rev-vdW-DF2 gives AsFeO2S in No. 25 a volume of 14.3 Å³ per atom.
LDA predicts that Pb3Ru2S7 in No. 12 (pressure: 1 GPa) has a density of states within about 0.4 eV of the Fermi level of 0.498 states/eV per atom.
PBE+D3(BJ) gives Al4Te2SeS in P3m1 (at 8 GPa) a lattice constant a of 3.697 Å, a lattice constant c of 15.27 Å, a density of 4.356 g/cm³, a mean distance to the nearest neighbour of 2.442 Å, a shortest distance from Te to its first shell of neighbours of 2.556 Å and a longest distance from Te to its first shell of neighbours of 2.557 Å.
MACE-MPA-0 (machine-learned potential) predicts that Cu3Au-type TiPt3 has a bulk modulus of 251 GPa.
PBE+U gives V2AgO4 in No. 51 a formation energy of -2.03 eV per atom.
MACE-MPA-0 (machine-learned potential) predicts that TiCu in No. 187 has a formation energy of 0.11 eV per atom. When TiCu (P4/nmm) is measured, the formation enthalpy is -19.2 kJ/mol, or -0.0995 eV/atom (powder, high-temperature calorimetry).
PBE+D3(BJ) predicts that a 2D form of PbAsSe has a formation energy of 0.19 eV per atom.
PBE+D3(BJ) predicts that AlSb in F-43m (on the lattice of GaSb) has a Poisson's ratio (Hill average) of 0.278, a longitudinal speed of sound in a polycrystal of 4.728 km/s, a transverse speed of sound in a polycrystal of 2.624 km/s and an elastic Debye temperature of 283.9 K. Measurements on unstrained AlSb (F-43m) find a Poisson's ratio of 0.268 (isotropic average of measured elastic constants), a longitudinal speed of sound of 4.85 km/s (298 K) and a transverse speed of sound of 2.84 km/s. Measurements on unstrained AlSb (zincblende, F-43m) find a Debye temperature of 292 K (300 K).